Formula & Space group & Case & Functional & Remark & Result & measured \\
\hline
In$_2$Co$_2$Ir$_2$FeMn & I222 & - & GGA-PBEsol & - & net magnetization 1.13 μB/atom & - \\
titanium zirconium vanadium sulfide (TiZrVS$_6$) & P3m1 & same cell size and shape as HfZrVS$_6$ & HSE & - & calculated E$_{gap}$ 0.21 eV & - \\
Cu4SiGeS6 & P1 & - & MS2 & doubtful: it includes the strain energy of another functional's geometry & heat of formation -0.35 eV per atom & - \\
UBa$_2$Na$_2$O$_2$S$_4$ & P$\bar{1}$ & uniaxially strained by +2.4% along [001] & GGA-PBEsol & - & cell volume per atom 22.9 A^3/atom & unstrained UBa2Na2O2S4 (P-1): volume = 22.92 Å³/atom (100 K, diffraction) \\
indium gallium aluminum nitride (In$_5$GaAlN$_7$) & R3m & uniaxially strained by -0.5% along [0001] & MS0 & - & electron band mass 0.11 m_e & - \\
Cd$_3$Pb$_3$SSe$_5$ & P3m1 & - & PET-OMat-S (machine-learned potential) & - & heat of formation -0.51 eV per atom & - \\
C$_{10}$H$_{12}$O$_8$ & P$\bar{1}$ & - & rVV10 & without LO-TO splitting & highest Γ-point phonon frequency 3125 1/cm & - \\
intermetallic Zr$_6$AuBi$_2$ & P$\bar{6}$2m & - & HSE & - & heat of formation -0.48 eV per atom & - \\
H2AlCl5 & P1 & - & rev-vdW-DF2 & - & electron band mass 0.49 m_e & - \\
ZrVCu2Pb4 & P4mm & - & PET-OMat-S (machine-learned potential) & - & heat of formation 0.21 eV per atom & - \\
CaMoMnP2 & I-4m2 & - & r²SCAN & doubtful: it relaxed to a cell whose proportions differ from the given one's by over 8% & DOS near E$_F$ (about ±0.2 eV) 0.491 states/eV per atom; spin polarization near E$_F$ -10.31 %; largest on-site spin moment 3.264 μ_B & - \\
gold tin antimonide (Au$_2$SnSb) & P4/mmm & uniaxially strained by +0.8% along [110] & r²SCAN & - & cell volume per atom 23.2 A^3/atom & - \\
SrCuCrS3 & P21/m & spins up-up-down-down & GGA-PBEsol & - & average nearest-neighbor distance 2.419 Å & - \\
niobium gold carbide (Nb$_2$AuC) & P6$_3$/mmc & +2% biaxial strain parallel to (11$\bar{2}$0) & MACE-MPA-0 (machine-learned potential) & - & cell volume per atom 15.5 A^3/atom & - \\
ordered Hg$_{0.75}$Zn$_{0.25}$Te & Fmm2 & - & MACE-MPA-0 (machine-learned potential) & - & cell volume per atom 35.1 A^3/atom & - \\
C$_{42}$H$_{24}$N$_{16}$Se$_2$ & P$\bar{1}$ & - & HSE06+D3(BJ) & - & cell volume per atom 11.5 A^3/atom & - \\
intermetallic WCo$_2$Al & Fm$\bar{3}$m & - & DFT-LDA & - & DOS near E$_F$ (about ±0.2 eV) 1.125 states/eV per atom; ⟨v$_F$⟩ 2.153 10⁵ m/s; spin polarization near E$_F$ -46.12 %; largest on-site spin moment 0.655 μ_B & - \\
CH$_6$F$_6$N$_3$As & R$\bar{3}$m & at a pressure of 1.5 GPa & rVV10 & doubtful: two programs disagree under rVV10 & calculated E$_{gap}$ 2.23 eV & - \\
CoCu$_2$Sr$_2$O$_2$Se$_2$ & I4/mmm & - & r²SCAN & doubtful: it includes the strain energy of another functional's geometry & heat of formation -1.50 eV per atom & - \\
intermetallic Ru$_7$Co & Fm$\bar{3}$m & +1.6% biaxial (001) strain at constant perpendicular cell length & WC & - & DOS near E$_F$ (about ±0.2 eV) 1.129 states/eV per atom & - \\
intermetallic Ti$_2$W$_5$ & C2/m & uniaxially strained by -1.6% along [010] & GGA-PBEsol & - & cell volume per atom 15.6 A^3/atom & - \\
ordered Ge$_{0.9}$Si$_{0.1}$ & I$\bar{4}$ & - & HSE & - & cell volume per atom 22.6 A^3/atom & - \\
magnesium manganese oxide (MgMnO$_2$) & P2$_1$/m & strained +0.75% in shear between [100] and [010] & r²SCAN & - & net magnetization 0.00 μB/atom & - \\
Mg6Pd8SbAs & P2/m & - & r²SCAN & - & heat of formation -0.66 eV per atom & - \\